Calculated properties

Formula, Space group, Case, Method, Remark, Result, lab value
gamma-silicon nitride, -, (001)-plane biaxial strain: +1%, CHGNet 0.3.0 (machine-learned potential), -, volume 8.5 Å³ per atom, "unstrained Si3N4 (P63/m): volume 10.40 Å³/atom (295 K, diffraction)"
lanthanum dititanate (La2Ti2O7), No. 227, at the lattice parameters of La2Hf2O7, SCAN, -, calculated smallest direct gap 2.972 eV, "unstrained La2Ti2O7 (monoclinic perovskite, P21): band gap 3.8 eV"
gray selenium, -, (0001)-plane biaxial strain: +2%, r2SCAN+D3(BJ), -, calculated band gap 1.27 eV, "unstrained Se (hexagonal, P3121): band gap 1.77 eV"
cesium lead iodide (CsPbI3), No. 221, -, MACE-MPA-0 (machine-learned potential), -, shear modulus (Hill average) 7.00 GPa; Young's modulus (Hill average) 18.34 GPa; elastic constant C11 36.16 GPa; elastic constant C12 5.95 GPa; elastic constant C44 3.94 GPa; Poisson's ratio (Hill average) 0.309, -
intermetallic PtPb2, No. 157, -, DFT-LDA, -, volume 24.2 Å³ per atom, -
ordered MnS0.5Se0.5, No. 166, (11-20)-plane biaxial strain: +2.4%, MACE-MPA-0 (machine-learned potential), not the ground state, "energy relative to the unstrained cell 6.688 meV/atom; mean in-plane stress, positive in tension 2.349 GPa", -
Pt6TiSi2, P-6, at 9 GPa, DFT (PBEsol), -, lattice constant a 6.655 Å; lattice constant c 3.331 Å; density 16.56 g/cm³; mean distance to the nearest neighbour 2.483 Å, -
Sr2SbTaO6, No. 87, -, r2SCAN meta-GGA, -, hole mass (harmonic mean over directions) 0.372 m_e, -